Q: What does r²SCAN give for Sn5Se7 (C2/m) (remark: without LO-TO splitting)?
A: The highest zone-center phonon is 193 cm⁻¹.

Task: estimate the r²SCAN+D3(BJ) result for Cu2SnBr6 (R-3, rhombohedral) (at 8 GPa).
Answer: calculated band gap 0.60 eV

Task: estimate the LDA result for MgTl2S4 (R-3m, rhombohedral) (cell parameters taken from MgTl2Se4) (remark: doubtful: the gap is so narrow that the bands may be crossed or inverted).
Answer: calculated band gap 0.10 eV

Task: estimate the PET-MAD-S 1.6 (machine-learned potential) result for CsInF2Cl2 (P4/mmm, tetragonal).
Answer: formation energy -2.37 eV per atom

Task: estimate the r²SCAN result for BaSrAuP (F-43m, cubic).
Answer: electron effective mass 0.17 electron masses

Q: What does PET-OMat-S (machine-learned potential) give for hcp Lu ((11-20)-plane biaxial strain: +2%)?
A: The volume is 30.4 Å³ per atom.
Experiment gives unstrained Lu (P63/mmc) a volume of 29.50 Å³/atom (diffraction).

Task: estimate the SOGGA result for Mg2WRh3 (P4/mmm).
Answer: formation energy -0.29 eV per atom

Task: estimate the PBEsol result for CsKNaAs (P-3m1, trigonal) (remark: doubtful).
Answer: hole mass (harmonic mean over directions) 1.005 m_e

Task: estimate the HSE06+D3(BJ) result for La2OS2 (P4/nmm).
Answer: calculated band gap 0.81 eV

Task: estimate the r²SCAN result for ordered Rb0.5K0.5ScS2 (P-6m2, hexagonal) (remark: without LO-TO splitting).
Answer: highest zone-center phonon 372 cm⁻¹

Q: What does BEEF-vdW give for ordered Ba2.5Sr0.5Zn (I4/mmm, tetragonal)?
A: The volume is 48.0 Å³ per atom.

Task: estimate the PBEsol result for LaSc3 (Cmmm, orthorhombic).
Answer: lattice constant a 6.656 Å, lattice constant b 9.111 Å, lattice constant c 3.375 Å, density 4.443 g/cm³ and mean distance to the nearest neighbour 3.287 Å

Task: estimate the PET-OMat-S+D3(BJ) (machine-learned potential) result for Ag2InAlTe4 (I-4).
Answer: shear modulus (Hill average) 13.43 GPa, Young's modulus (Hill average) 36.63 GPa, elastic constant C11 56.70 GPa, elastic constant C12 40.01 GPa, elastic constant C13 39.53 GPa and elastic constant C33 52.75 GPa

Q: What does PBEsol give for TiAgIn (P6_3/mmc, hexagonal)?
A: The bulk modulus is 112 GPa.

Q: What does HISS give for Y2ZnIn (P4/mmm, tetragonal)?
A: The lowest optical phonon at the zone centre (negative if imaginary) is 107.0 cm⁻¹.

Q: What does evGW0@r²SCAN give for NaCd2AlSe4 (I-4, tetragonal) (at 2 GPa)?
A: The calculated band gap is 3.00 eV.